- YHf₂N₃ (I4/mmm, No. 139): r2SCAN D_calc 10.91 g/cm3, mean nearest-neighbour distance 2.244 Å, cell length a 3.278 Å, unit-cell edge length c 13.82 Å, Hf-site bond length averaged over the 6 nearest neighbours 2.298 Å
- KNbO3 (Amm2), at 5 GPa: HSE06 longest Nb bond length in the first coordination shell 2.121 Å, volume change -3.725 %
- CdZn₂O₃ (P3m1, No. 156): r2SCAN cell length a 3.316 Å, unit-cell edge length c 16.71 Å, D_calc 6.077 g/cm3, mean nearest-neighbour distance 2.012 Å, minimum distance from Cd to its nearest neighbors 2.159 Å, longest Cd bond length in the first coordination shell 2.205 Å
- CsGeBi (P6₃mc, No. 186): HSE06 (remark: doubtful: it includes the strain energy of another functional's geometry) formation energy from the elements -0.18 eV per atom
- ε-Co (P4₁32, No. 213), biaxially strained by -1.5% in the (110) plane: EAM (force field) atomic volume 11.4 Å³ per atom [measured: unstrained Co (Fm-3m): volume 11.13 Å³/atom (291 K, diffraction)]
- Ge₄SSe₂Te (P2/m, No. 10): r2SCAN computed band gap 0.00 eV
- Ti₄Mn (I4/m, No. 87): r2SCAN+rVV10 formation energy from the elements -0.07 eV per atom
- Cd₂InTaO₆ (R3, No. 146): PBEsol computed min. direct gap 2.096 eV
- hexagonal Pd₂Si, biaxially strained by -2% in the (101̄0) plane: HSE06 computed band gap 0.00 eV [measured: unstrained Pd2Si (P-62m): band gap 0 eV (a metal, no gap)]
- L12 Fe₃Ga, +2% [110] uniaxial strain: r2SCAN magnetization M 1.82 μB/atom
- Cs₂WO₃ (P6̄2c, No. 190): r2SCAN formation energy from the elements -1.96 eV per atom
- CuInSn₆ (R3̄, No. 148), -2.4% [11̄00] uniaxial strain: r2SCAN atomic volume 26.3 Å³ per atom
- Ni₅Au₂Sn (I4/mmm, No. 139): PBEsol (remark: without LO-TO splitting) highest phonon wavenumber at q = 0 (without LO–TO splitting) 253 cm⁻¹
- WMo₃O₈ (Immm, No. 71): r2SCAN D_calc 7.498 g/cm3, mean nearest-neighbour distance 1.972 Å, cell length a 5.483 Å, length of lattice vector b 6.944 Å, unit-cell edge length c 6.976 Å, Mo-site bond length averaged over the 6 nearest neighbours 2.023 Å
- MgPbZn₂Te₄ (Amm2, No. 38): PBEsol computed min. direct gap 1.295 eV
- CdSnAs2 (Ama2), -1.5% biaxial strain in the (001) plane: r2SCAN D(E) averaged from about 0.4 eV below to about 0.4 eV above EF 0.097 states/eV per atom, energy difference ΔE with respect to the unstrained lattice 2.842 meV per atom, average of the two in-plane principal stresses (tension taken as positive) -1.008 GPa
- Ca3MgFe2O9 (P-3m1): r2SCAN computed min. direct gap 0.950 eV
- Hf3TaSiGe (C2): HSE03+SOC D(E) averaged from about 0.4 eV below to about 0.4 eV above EF 0.356 states/eV per atom
- Lu₃O (P6₃/mcm, No. 193): TM atomic volume 21.3 Å³ per atom
- MoPdNi₂Ge₂ (P4mm, No. 99): rMS-RPBEl (remark: doubtful: it includes the strain energy of another functional's geometry) formation energy from the elements -0.29 eV per atom
- Fe6CoSi7 (P4/mmm): PBEsol formation energy from the elements -0.62 eV per atom
- Au₄B (R3̄m, No. 166): LDA D(E) averaged from about 0.2 eV below to about 0.2 eV above EF 0.331 states/eV per atom
- Ti₂TaRu₃ (Cmmm, No. 65): PET-MAD-S 1.6 (machine-learned potential) lowest zone-center optical phonon frequency (negative if imaginary) 101.3 cm⁻¹
- Mo₂Cr₃Fe (R3̄m, No. 166): MACE-MPA-0 (machine-learned potential) c44 71.04 GPa, Poisson's ratio (Hill) 0.303, vL (polycrystal) 5.656 km/s, speed of sound (shear waves, polycrystal) 3.009 km/s, θD^el 425.9 K